At the r²SCAN level, CuPtAsSe2 (space group Cmc21) shows a V/N of 19.5 A^3/atom.
According to r2SCAN+U, GdMnO4 (space group I41/amd) has a V/N of 13.5 A^3/atom.
At the r²SCAN level, HeV8C8 (space group F-43m) (non-spin-polarized) shows a V/N of 8.8 A^3/atom.
According to r2SCAN+rVV10, BaLaCuTe3 (space group Pnma) has a V/N of 33.2 A^3/atom. In experiments on it, the volume is 32.60 Å³/atom (diffraction).
At the r2SCAN+U level, FeSb3O6 (space group Cmc21) shows a V/N of 16.3 A^3/atom.
According to r²SCAN, BaCaPb (space group Pnma) has a V/N of 38.9 A^3/atom.
According to r²SCAN, KC4O3N2H4I (space group P21/c) has a V/N of 14.5 A^3/atom.
According to r²SCAN, Hf2CdC (space group P63/mmc) has a V/N of 17.6 A^3/atom.
According to r²SCAN, Cu5Si2 (space group C2/m) has a V/N of 11.7 A^3/atom.
At the revTPSS level, Sc5Si3 (space group P63/mcm) shows a V/N of 19.3 A^3/atom.
According to r²SCAN, MnFe (space group Pmma) has a V/N of 13.4 A^3/atom.
According to r²SCAN, Zn3In2O6 (space group P1) has a V/N of 12.6 A^3/atom.
According to r²SCAN, YZnGe (space group P63/mmc) has a V/N of 20.1 A^3/atom.
According to r2SCAN+rVV10, BaSrTa2O7 (space group Immm) has a V/N of 14.3 A^3/atom. Experiment gives it a volume of 14.35 Å³/atom (diffraction).
According to r²SCAN, antiperovskite Mn3InN (space group Pm-3m) has a V/N of 13.8 A^3/atom.
At the r2SCAN+rVV10 level, Sm5Bi4Te (space group I4/m) shows a V/N of 32.3 A^3/atom.